{"compound": "rhombohedral ordered Hg0.2Zn0.8S", "space_group": "R3m, rhombohedral", "system": "-1% strain applied along the [1-100] axis", "method": "Stillinger-Weber (force field)", "V/N [Å³/atom]": 20.7}
{"compound": "tetragonal lanthanum niobate (LaNbO4)", "space_group": "P-4m2, tetragonal", "expt.": "LaNbO4 (C2/c): volume = 13.85 Å³/atom (diffraction)", "method": "r²SCAN", "V/N [Å³/atom]": 12.6}
{"compound": "trigonal TlGaSeTe", "space_group": "P-3m1, trigonal", "method": "PBE+D3(BJ)", "V/N [Å³/atom]": 29.7}
{"compound": "tetragonal Fe6PtNi", "space_group": "P4/mmm, tetragonal", "method": "MACE-MPA-0 (machine-learned potential)", "V/N [Å³/atom]": 12.5}
{"compound": "hexagonal MoSSe", "space_group": "P63mc, hexagonal", "system": "+1.6% strain applied along the [1-100] axis", "method": "LDA", "V/N [Å³/atom]": 18.2}
{"compound": "trigonal Pb2Hg2S3Se", "space_group": "P3m1, trigonal", "method": "PET-OMat-S (machine-learned potential)", "V/N [Å³/atom]": 32.4}
{"compound": "D022 TiAl3", "space_group": "I4/mmm", "system": "at 6 GPa", "method": "PET-OMAD-S (machine-learned potential)", "V/N [Å³/atom]": 14.8}
{"compound": "tetragonal Mg6CdZnO8", "space_group": "P4/mmm, tetragonal", "system": "biaxially strained by -0.75% in the (001) plane", "method": "PET-MAD-S 1.6 (machine-learned potential)", "V/N [Å³/atom]": 9.9}
{"compound": "tetragonal Pb2HfZrO6", "space_group": "I4mm, tetragonal", "system": "biaxially strained by -2% in the (110) plane", "method": "r²SCAN", "V/N [Å³/atom]": 14.0}
{"compound": "hexagonal ordered Ta0.5Nb0.5C", "space_group": "P-6, hexagonal", "system": "biaxially strained by -1.6% in the (0001) plane", "method": "PBEsol", "V/N [Å³/atom]": 11.7}
{"compound": "Sn3SiGe5C9", "space_group": "P31m", "system": "+2% biaxial strain in the (0001) plane", "method": "PBEsol", "V/N [Å³/atom]": 13.5}
{"compound": "orthorhombic RuIrCu6Al8", "space_group": "Cmmm, orthorhombic", "method": "MACE-MPA-0 (machine-learned potential)", "V/N [Å³/atom]": 13.2}
{"compound": "C15 ZrV2", "space_group": "Fd-3m", "system": "+2.4% biaxial strain in the (001) plane", "expt.": "unstrained ZrV2 (Fd-3m): volume = 17.15 Å³/atom (diffraction)", "method": "AM05", "V/N [Å³/atom]": 16.3}
{"compound": "hexagonal AuCuV2Se4", "space_group": "P-6m2, hexagonal", "method": "PET-OMat-S (machine-learned potential)", "V/N [Å³/atom]": 19.4}
{"compound": "BaPbZr2O6", "space_group": "Amm2", "system": "at 3 GPa", "method": "PET-OMAD-S (machine-learned potential)", "V/N [Å³/atom]": 14.3}
{"compound": "B2AlSb3", "space_group": "C2221", "method": "r²SCAN", "V/N [Å³/atom]": 21.6}